Calculated properties

rhombohedral ordered Al$_{0.5}$Ga$_{0.5}$N in R$\bar{3}$m
functional: MACE-MPA-0 (machine-learned potential)
bulk modulus: 222 GPa

MgIr2Ge in Fm-3m
functional: PET-OMat-S (machine-learned potential)
lowest optical phonon at the zone centre (negative if imaginary): 138.7 cm⁻¹

rock-salt BaO in Fm-3m
functional: HSE06@PBE
calculated band gap: 3.63 eV
observed: band gap = 4.2 eV (single crystal)

orthorhombic SrTiO$_3$ in Amm2
functional: MS2
remark: doubtful
volume: 12.0 Å³/atom
observed: SrTiO3 (Pm-3m): volume = 11.91 Å³/atom (diffraction)

orthorhombic Pb$_2$ZrTiO$_6$ in Imm2, sheared by +1.5% between the [001] and [010] axes
functional: DFT (r2SCAN)
mean electron effective mass: 1.01 m_e

orthorhombic ordered Ga$_{0.5}$Al$_{0.5}$As in Pmc2$_1$
functional: GW (G0W0@PBE)
calculated smallest direct gap: 1.824 eV

tetragonal NaBiS$_2$ in I4$_1$/amd
functional: DFT (PBE)
volume: 23.9 Å³/atom

orthorhombic CoCu$_3$ in Pmmm, biaxial ε$_∥$ = +1%, (001) plane
functional: SevenNet-l3i5 (machine-learned potential)
volume: 11.7 Å³/atom

trigonal GeSiCSn in P3m1
functional: DFT (PBEsol)
volume: 17.7 Å³/atom

trigonal InScO$_3$ in P3m1, biaxial ε$_∥$ = +2.4%, (11$\bar{2}$0) plane
functional: GLLB-SC
mean electron effective mass: 0.39 m_e

FePdAgIn in F-43m, at 4 GPa
functional: DFT (PBEsol)
lattice constant a: 6.280 Å
density: 10.32 g/cm³
mean distance to the nearest neighbour: 2.719 Å

cubic Lu$_2$CdS$_4$ in Fd$\bar{3}$m
functional: DFT (PBE)
elastic constant C44: 31.85 GPa
Poisson's ratio (Hill average): 0.334
longitudinal speed of sound in a polycrystal: 4.167 km/s
transverse speed of sound in a polycrystal: 2.079 km/s
elastic Debye temperature: 239.1 K

rhombohedral ScSb$_3$STe$_5$ in R3m
functional: PBE+D3(BJ)
density: 6.097 g/cm³
mean distance to the nearest neighbour: 2.912 Å
lattice constant a: 4.156 Å
lattice constant c: 59.02 Å
mean distance from the Sc site to its 6 nearest neighbours: 2.928 Å

tetragonal BaPd$_2$Bi$_2$ in P4/mmm
functional: PET-OMat-S (machine-learned potential)
volume: 28.0 Å³/atom

monoclinic SnZrGe$_2$Si$_2$N$_8$ in Pm, biaxial ε$_∥$ = -1.5%, (010) plane
functional: PET-OMAD-S (machine-learned potential)
volume: 12.8 Å³/atom

trigonal MgCdZnO$_3$ in P3m1, (11$\bar{2}$0) plane strained biaxially by +2%, remaining dimensions unchanged
functional: PBE+D3(BJ)
hole mass (harmonic mean over directions): 1.107 m_e